DFT results

tetragonal Al8Cu (I4/mmm, #139) | EAM (force field) | volume per atom: 14.9 Å³ per atom
tetragonal Cu4FeS4 (I-42m, #121) | MACE-MPA-0 (machine-learned potential) | volume per atom: 16.7 Å³ per atom
trigonal Zn6RuCa2 (P-3m1, #164) | PET-OMAD-S (machine-learned potential) | volume per atom: 17.5 Å³ per atom
cubic FeCo (Pm-3m, #221) | PBEsol | volume per atom: 10.9 Å³ per atom [experiment: volume 11.66 Å³/atom (diffraction)]
triclinic SnPdAg2F8 (P-1, #2) | SevenNet-0 (machine-learned potential) (remark: doubtful: it relaxed to a cell whose proportions differ from the given one's by over 8%) | volume per atom: 16.8 Å³ per atom
rhombohedral BiCaBaBr (R-3m, #166) | PET-MAD-S 1.6 (machine-learned potential) | volume per atom: 39.8 Å³ per atom
hexagonal Sn3Pd2IrLa3 (P-62m, #189) | r2SCAN | volume per atom: 23.7 Å³ per atom
RbMg3CdP3 (Pmm2) | HSE06 | volume per atom: 24.7 Å³ per atom